Tl₂GaGe₂Si₂BO₁₂ in C2/c by HSE06 -> calculated minimum direct band gap 5.60 eV
chalcopyrite ZnSnN₂ by HSE06 -> calculated minimum direct band gap 1.20 eV, calculated band gap including spin-orbit coupling 1.20 eV
SiTe₂O₈ in P1̄ by HSE06 -> calculated minimum direct band gap 3.63 eV, density ρ 4.95 g cm⁻³
Sr₂Bi₂O₅ in Pnma by HSE06 -> calculated minimum direct band gap 3.27 eV
hambergite (Be₂(BO₃)(OH)) by HSE06 -> calculated minimum direct band gap 7.77 eV
K₂UO₄ in I4/mmm by HSE06 -> calculated minimum direct band gap 4.14 eV, density ρ 5.08 g cm⁻³, energy relative to the most stable decomposition products -61 meV/atom
Ta6Si2O11 in P-3m1 by HSE06 -> calculated minimum direct band gap 0.97 eV
LiVS₂ in P6₃/mmc by HSE06 -> calculated minimum direct band gap 1.53 eV
Na₂MgSiS₄ in Pc by HSE06 -> calculated minimum direct band gap 4.50 eV
WSeS in P31m by HSE06 -> calculated minimum direct band gap 1.36 eV [experiment: WSeS (alloy, P63/mmc): optical gap 1.77 eV (1 layer, micro-photoluminescence peak)]
AgMgScSe₃ in R3m by r²SCAN -> calculated minimum direct band gap 2.09 eV
AgBiSnS₃ in P3m1 by HSE06 -> calculated minimum direct band gap 0.97 eV
BaPd2O3 in Cmmm by HSE06 -> calculated minimum direct band gap 1.70 eV
SrMg₂N₂ in P6₃/mmc by HSE06 -> calculated minimum direct band gap 2.58 eV, density ρ 3.84 g cm⁻³, energy relative to the most stable decomposition products 23 meV/atom
CaTaSbO₆ in P2/c by HSE06 -> calculated minimum direct band gap 5.47 eV, density ρ 6.03 g cm⁻³
Sb₂S₃ in Pnma by HSE06+D3 -> calculated minimum direct band gap 1.69 eV, density ρ 4.91 g cm⁻³, energy relative to the most stable decomposition products -82 meV/atom [experiment: smallest direct gap 1.72 eV (single crystal, direct, optical absorption), density 4.6 g/cm³ (black, 298 K)]